According to MACE-MPA-0 (machine-learned potential), Ga3Sc2AlP3N3 (Cm, #8) has a volume of 16.2 Å³/atom.
According to PET-OMat-S (machine-learned potential), CoPt3Ni2 (P4/mmm, #123) has a volume of 13.4 Å³/atom.
According to PET-OMat-S (machine-learned potential), FeCoNiAl (P4mm) has a volume of 11.8 Å³/atom.
When H4NBr (P-43m) is measured, the volume is 10.67 Å³/atom (diffraction). According to PET-OMAD-S+D3(BJ) (machine-learned potential), delta-H4NBr has a volume of 10.0 Å³/atom.
According to DFT-PBEsol, ordered BaTe0.25S0.75 (Pm-3m, #221) has a volume of 34.5 Å³/atom.
As measured, LiF (Fm-3m) has a volume of 8.17 Å³/atom (diffraction). According to DFT-PBEsol, LiF (Fm-3m) has a volume of 8.0 Å³/atom.
According to PET-OMat-S (machine-learned potential), LaFe2AsN (Cmcm, #63) has a volume of 14.7 Å³/atom.
When NiS (R3m) is measured, the volume is 14.02 Å³/atom (diffraction). At the DFT-PBEsol level, nickel(II) sulfide (NiS) (Fm-3m, #225) shows a volume of 12.6 Å³/atom.
At the PBE+D3(BJ) level, KRbSn2O3 (R-3m) shows a volume of 22.3 Å³/atom.
In experiments on VSi2 (P6422), the volume is 12.82 Å³/atom (diffraction). According to DFT-PBEsol, C40 vanadium disilicide has a volume of 12.5 Å³/atom.
In experiments on NaNO3 (R-3c), the volume is 12.50 Å³/atom (diffraction). According to DFT-PBE, nitratine (sodium nitrate) (R-3c, #167) has a volume of 13.1 Å³/atom.
According to DFT-r2SCAN, ordered Al0.75In0.25N (Pm-3m, #221) has a volume of 9.6 Å³/atom.
According to DFT-PBEsol, Zn6WTeN8 (Pm, #6) has a volume of 12.3 Å³/atom.
According to DFT-PBEsol, TiGa3O6 (R3, #146) has a volume of 10.0 Å³/atom.
Experiment gives Ca3SiO (Pnma) a volume of 20.98 Å³/atom (diffraction). According to DFT-PBE, cubic inverse perovskite Ca3SiO has a volume of 20.9 Å³/atom.
According to DFT-r2SCAN, HfZrTi3MoN6 (Cm, #8) has a volume of 10.4 Å³/atom.
As measured, GaAs (F-43m) has a volume of 22.59 Å³/atom (diffraction). At the PBE+D3(BJ) level, gallium arsenide (GaAs) shows a volume of 23.1 Å³/atom.
At the DFT-r2SCAN level, In2GaAsP2 (Cc, #9) shows a volume of 24.6 Å³/atom.
At the PET-OMat-S (machine-learned potential) level, AgIr (P4/mmm) shows a volume of 16.1 Å³/atom.
According to PBE+D3(BJ), ordered SnS1.5Se0.5 (Cm, #8) has a volume of 23.3 Å³/atom.
At the DFT-PBEsol level, SbTe2I (Pmma) shows a volume of 34.8 Å³/atom.
Experiment gives CuGaS2 (I-42d) a volume of 18.72 Å³/atom (diffraction). At the DFT-r2SCAN level, chalcopyrite copper gallium sulfide (I-42d, #122) shows a volume of 18.6 Å³/atom.
According to MACE-MPA-0 (machine-learned potential), Na2LiN3C3O3 (Cm, #8) has a volume of 14.3 Å³/atom.
In experiments on GaN (P63mc), the volume is 11.52 Å³/atom (diffraction). According to DFT (LDA), zinc-blende gallium nitride (F-43m, #216) has a volume of 11.0 Å³/atom.
According to PET-MAD-S 1.6+D3(BJ) (machine-learned potential), Bi3SbSe3Te3 (Pm, #6) has a volume of 31.3 Å³/atom.
According to SevenNet-l3i5 (machine-learned potential), La3AlGa2O9 (P-3m1, #164) has a volume of 11.7 Å³/atom.
According to DFT-PBE, WTa3O8 (Cmmm, #65) has a volume of 11.8 Å³/atom.
Experimentally, Ag (Fm-3m) has a volume of 17.05 Å³/atom (293 K, diffraction). At the PET-OMAD-S (machine-learned potential) level, Ag (Fm-3m) shows a volume of 16.6 Å³/atom.
At the PET-OMat-S (machine-learned potential) level, ordered Ga0.6Al0.4P0.4As0.6 (Imm2, #44) shows a volume of 22.5 Å³/atom.
At the PET-OMAD-S (machine-learned potential) level, YSc3Ga2N6 (Pmm2) shows a volume of 11.2 Å³/atom.
In the lab, Si (Fd-3m) shows a volume of 20.02 Å³/atom (diffraction). According to DFT-PBE, hexagonal diamond silicon has a volume of 20.5 Å³/atom.
In experiments on LaTiO3 (Pm-3m), the volume is 12.05 Å³/atom (diffraction). According to DFT-PBE, cubic lanthanum titanium trioxide (Pm-3m, #221) has a volume of 12.4 Å³/atom.